orthorhombic TaMo<sub>2</sub> (space group Cmmm) by PBEsol → intrinsic resistivity at 300 K 4.3 uOhm cm
triclinic In<sub>2</sub>AlGaS<sub>4</sub> (space group P1) by PBEsol → density 4.088 g/cm^3, ⟨d<sub>NN</sub>⟩ 2.392 Å, cell length a 6.046 Å, lattice parameter b 6.389 Å, cell parameter along the c axis 6.389 Å, average S-site bond length (2 nearest neighbors) 2.268 Å
alpha-Zn<sub>2</sub>V<sub>2</sub>O<sub>7</sub>, uniaxial strain ∥ [001]: -0.5% by r2SCAN → longest Zn–neighbour distance in the first coordination sphere 2.084 Å, average lateral strain 0.145 %
rutile GeO2 (space group P42/mnm) by HSE06 → calculated smallest direct gap 3.776 eV [measured: band gap 4.6 eV (rutile)]
hexagonal PdNiP (space group P-62m) by rVV10 → calculated VBM–CBM gap 0.00 eV
PdTe5 (space group P2/m) by HISS+SOC → electronic density of states near the Fermi level (within about 0.4 eV) 0.285 states/eV per atom
RhNiCu2 (space group Fm-3m) by HSE12 → electronic density of states near the Fermi level (within about 0.2 eV) 0.365 states/eV per atom, spin polarization near the Fermi level -47.60 %, largest single-site spin moment (m<sub>max</sub>) 1.527 μB
triclinic Mg<sub>3</sub>Hf<sub>4</sub>Zr<sub>2</sub>N<sub>3</sub> (space group P-1) by HSE06 (remark: doubtful) → E<sub>mix</sub> (ref. MgZr<sub>2</sub>N and MgHf<sub>2</sub>N, both C2/m) -2.378 meV atom⁻¹
monoclinic PbTiO<sub>3</sub> (space group P2<sub>1</sub>/m) by PBEsol → V/N 15.2 Å3/atom [measured: PbTiO3 (P4mm): volume 12.66 Å³/atom (90 K, diffraction)]
rhombohedral Pb<sub>4</sub>Hg<sub>3</sub>S<sub>6</sub>Se (space group R3m), under 1 GPa pressure by vdW-DF3-opt1 → calculated smallest direct gap 0.193 eV
tetragonal RbBaAgVSe<sub>4</sub> (space group I-4) by HSE06 → V/N 30.6 Å3/atom
monoclinic ZnIn<sub>2</sub>Cl<sub>4</sub> (space group C2/m) by DD-RSH-CAM → calculated smallest direct gap 3.633 eV
trigonal In<sub>4</sub>NAs<sub>3</sub> (space group P3m1), under 1.5 GPa pressure by HISS → V/N 23.9 Å3/atom
tetragonal LiBeP (space group P4/nmm) by PBEsol → calculated VBM–CBM gap 1.05 eV
rhombohedral BaCu<sub>2</sub>Ga (space group R-3m) by LDA → electronic density of states near the Fermi level (within about 0.2 eV) 0.520 states/eV per atom, mean magnitude of the group velocity on the Fermi surface 5.605 10⁵ m/s
ZrTiSi (space group P4/nmm) by PET-OMat-S (machine-learned potential) → formation energy from the elements -0.77 eV per atom
cubic MgZrIrMn (space group F-43m) by HSE06 → elastic stiffness coefficient c<sub>44</sub> 93.21 GPa, largest single-site spin moment (m<sub>max</sub>) 4.370 μB, VRH Poisson's ratio 0.301
B3 BeS, under biaxial strain of +2% in the (110) plane by r2SCAN → min. optical phonon freq. at Γ (imag. as negative) 522.6 cm-1
triclinic ScBr<sub>2</sub>Cl (space group P1) by rVV10 → formation energy from the elements -2.13 eV per atom
orthorhombic Ta<sub>2</sub>O<sub>5</sub> (space group Pmmn) by HSE06 → calculated VBM–CBM gap 3.79 eV [measured: Ta2O5 (phase not stated): band gap 3.9 eV]
GaAl2P3 (space group P3m1), -3.6% biaxial strain in the (0001) plane by DD-RSH-CAM → calculated VBM–CBM gap 1.89 eV
monoclinic RbTlI<sub>2</sub>O<sub>6</sub> (space group Pm) by PBEsol → directional harmonic mean hole mass ⟨1/m<sub>h</sub>*⟩⁻¹ 0.717 m_e, G<sub>VRH</sub> 16.42 GPa, Young's modulus (Voigt–Reuss–Hill average) 41.13 GPa, VRH Poisson's ratio 0.253, v<sub>L</sub> (polycrystal) 2.883 km s⁻¹
monoclinic Ba<sub>2</sub>LaTaO<sub>6</sub> (space group C2/m) by HSE06 → shortest La–neighbor distance in the first coordination shell 2.382 Å, longest La–neighbour distance in the first coordination sphere 2.391 Å
tetragonal BaCuInSi<sub>2</sub> (space group I-4m2), lattice fixed to that of BaCuAlSi<sub>2</sub> by r2SCAN → calculated VBM–CBM gap 0.00 eV
monoclinic Ag<sub>2</sub>Ga<sub>2</sub>S<sub>3</sub>Te (space group C2), under biaxial strain of +3% in the (001) plane by DD-RSH-CAM → calculated smallest direct gap 2.074 eV
In3AlP3As (space group Amm2) by PBEsol → V/N 24.7 Å3/atom
CsH2N (space group P1) by HSE06 → calculated VBM–CBM gap 3.17 eV
K2BeGeTe4 (space group I-4), +3% biaxial strain in the (001) plane by HSE06 → calculated smallest direct gap 2.037 eV
tetragonal Ca<sub>4</sub>BiTe<sub>2</sub>Br (space group I4/mmm), under 1.5 GPa pressure by HSE06 → relative volume variation -4.000 %
In2GaSe3 (space group C2/m) by rVV10 → bulk modulus 27 GPa
orthorhombic Ba<sub>2</sub>Co<sub>2</sub>RhAuB<sub>4</sub> (space group C222) by r2SCAN → density 7.403 g/cm^3, ⟨d<sub>NN</sub>⟩ 2.289 Å, cell length a 5.288 Å, lattice parameter b 11.81 Å, cell parameter along the c axis 5.286 Å, average Co-site bond length (4 nearest neighbors) 2.083 Å
trigonal ordered Cd<sub>0.5</sub>Hg<sub>0.5</sub>S (space group P3m1) by PET-OMAD-S (machine-learned potential) → V/N 25.0 Å3/atom